DFT results

## RhNi₂Y₆ [Immm]
DFT (r2SCAN) results
density: 5.82 g/cm³
energy above competing phases: 37 meV/atom
cohesive energy: 4.75 eV/atom
states at Fermi level: 0.79 per eV per atom

## Y₃CN [Fddd]
DFT (r2SCAN) results
magnetic moment: 0.05 μB/atom

## Y₅N₃F₄ [I4/mmm]
r2SCAN+D4 results
shear modulus: 90 GPa
Young's modulus: 225 GPa

## IrBiTe₆ [R3̄], (415̄0) face
DFT (r2SCAN) results
surface energy: 0.32 J/m2

## MgZnS2 [P3m1], (11-20) surface
DFT (r2SCAN) results
surface energy: 0.54 J/m2

## AlLa₂I₃ [P3̄m1]
DFT (r2SCAN) results
remark: the magnetic order is undecided
magnetic moment: 0.03 μB/atom

## InPbSeI [R3m]
hybrid DFT (HSE06) results
calculated band gap: 0.51 eV

## irarsite (IrAsS) [P2₁3], (100) face
DFT (r2SCAN) results
surface energy: 1.49 J/m2

## chalcopyrite CuAlS2 [I-42d]
SCAN results
calculated least direct gap: 2.29 eV
observed: band gap = 3.35 eV

## PtIrRa₆ [R3]
anisotropic Eliashberg theory in r2SCAN results
superconducting temperature by anisotropic Eliashberg theory in r2SCAN: 0.0 K

## Nd₃SrTe₄ [P6₃mc]
DFT (r2SCAN) results
bulk modulus: 53 GPa

## Ni4Nb2O9 [P3c1]
r2SCAN+U results
calculated band gap: 2.80 eV